Simulation summary

crystal	space group	case	functional	remark	result	lab value
Fe3Al2N3	P-3m1	-	r2SCAN	-	ΔEf -0.37 eV per atom	-
La2OCl4	P21/m	-	r2SCAN	-	rigidity modulus 22 GPa; elastic modulus 56 GPa	-
YCu4O8 (yttrium copper oxide)	P-1	(100) slab	r2SCAN	-	workfunction 6.95 eV	-
NaVN2	R3	-	r2SCAN	-	ρ 2.68 g/cm³; E_hull (compound itself excluded from the hull) 49 meV per atom; cohesion energy 4.70 eV per atom	-
ZrVSi (zirconium vanadium silicide)	Pnma	-	r2SCAN	-	average volume per atom 16.4 Å^3/atom	ZrVSi (P4/nmm): volume = 16.41 Å³/atom (diffraction)
Li3TaO4	I-43m	ion: Cu, by: interstitial, directions: 1	a search for hops corrected in HSE06 (with a learned potential, which alone relaxed some or all structures)	here with no correction for the supercell's size	lowest barrier to long-range interstitial Cu migration with the HSE06 hybrid functional 0.27 eV	-
intermetallic ZrNi2Zn3	Imm2	-	r2SCAN	-	bulk modulus K 147 GPa	-
CaMgAlPN4	P31	(10-10) slab	r2SCAN	-	surface energy per unit area 2.11 J/m²	-